Computed values

ordered In0.5Ga0.5S, nanosheet by HSE06@PBE (remark: doubtful) -> ionization potential 6.72 eV
CuAu-ordered Ga0.5Al0.5N, -3% strain applied along the [001] axis by PBE (remark: without LO-TO splitting) -> highest zone-center phonon frequency 667 cm⁻¹
tetragonal cobalt difluoride (space group P4_2/mnm), +1.6% biaxial strain parallel to (001) by SevenNet-l3i5 (machine-learned potential) -> volume 12.4 Å³ per atom [experiment: unstrained CoF2 (P42/mnm): volume 11.69 Å³/atom (diffraction)]
orthorhombic Cs2PbO3 (space group Cmcm) by PBEsol -> volume 22.1 Å³ per atom
WCo2Al (space group Fm-3m) by PBE -> volume 12.7 Å³ per atom
GaS (space group P-6m2), +3% biaxial strain in the (0001) plane by r2SCAN+D3(BJ) -> volume 22.5 Å³ per atom [experiment: unstrained GaS (P63/mmc): volume 21.57 Å³/atom (diffraction)]
tetragonal Cu2PbTiSe4 (space group I-4) by PET-OMat-S+D3(BJ) (machine-learned potential) -> formation energy -0.42 eV per atom
tetragonal ordered Ca0.5Sr0.5ZrO3 (space group P4/mmm) by mBJ -> mean electron effective mass 0.60 electron masses
trigonal ordered Cd0.5Hg0.5BeS2 (space group P3m1), -1.5% strain applied along the [0001] axis by PBEsol -> mean transverse strain 0.576 %
defect chalcopyrite zinc aluminum selenide by PET-OMAD-S (machine-learned potential) -> bulk modulus 41 GPa [experiment: bulk modulus 43.7 GPa (defect chalcopyrite, second-order Birch-Murnaghan fit, high-pressure X-ray diffraction)]
cubic lithium bromide (space group F-43m) by PBE+D3 -> bulk modulus 23 GPa [experiment: LiBr (rocksalt, Fm-3m): bulk modulus 23.8 GPa (293 K)]
cubic TiCo (space group Pm-3m), -1.5% biaxial strain parallel to (001) by r2SCAN (remark: without LO-TO splitting) -> highest zone-center phonon frequency 253 cm⁻¹
trigonal TiMoSTe3 (space group P3m1), -2.25% strain applied along the [0001] axis by LDA -> volume 23.0 Å³ per atom
orthorhombic TiMoCo (space group Ima2), +1.2% biaxial strain parallel to (100) by RPBE -> density of states within about 0.2 eV of the Fermi level 1.061 states/eV per atom
rhombohedral Ag2Sn (space group R-3m) by PBE -> density of states within about 0.2 eV of the Fermi level 0.289 states/eV per atom, mean Fermi velocity 11.24 10⁵ m/s
trigonal W3PtS5Se3 (space group P3m1) by LDA -> density of states within about 0.4 eV of the Fermi level 0.232 states/eV per atom
rutile SnO2 (space group P42/mnm), +0.8% biaxial strain in the (001) plane by revTPSS -> theoretical smallest direct gap 0.938 eV [experiment: unstrained SnO2 (P42/mnm): band gap 3.6 eV (bulk)]
rhombohedral CuCo3 (space group R-3m) by AM05 -> density of states within about 0.2 eV of the Fermi level 1.008 states/eV per atom, mean Fermi velocity 3.008 10⁵ m/s, spin polarisation near the Fermi level -69.06 %, largest spin moment on one atom 1.745 μB
cubic niobium monophosphide (space group Fm-3m) by PBE -> density of states within about 0.2 eV of the Fermi level 0.731 states/eV per atom, mean Fermi velocity 6.781 10⁵ m/s
In2AlSbAs2 (space group P3m1) by PBEsol -> density 5.150 g/cm³, mean distance to the nearest neighbour 2.584 Å, lattice constant a 4.309 Å, lattice constant c 10.59 Å, mean distance from the Sb site to its 4 nearest neighbours 2.754 Å
titanium mononitride, -0.75% strain applied along the [111] axis by MEAM (force field) -> lowest optical phonon at the zone centre (negative if imaginary) 546.8 cm⁻¹
tetragonal ordered PbHf0.5Zr0.5O3 (space group P4/mmm) by r2SCAN (remark: doubtful: it includes the strain energy of another functional's geometry) -> formation energy -2.78 eV per atom
CuAu-ordered GaAlAs2 (space group P-4m2) by PBE -> bulk modulus 64 GPa
Ba2CaTeO6 (space group Fm-3m), at 6 GPa by PBEsol -> static dielectric constant 15.6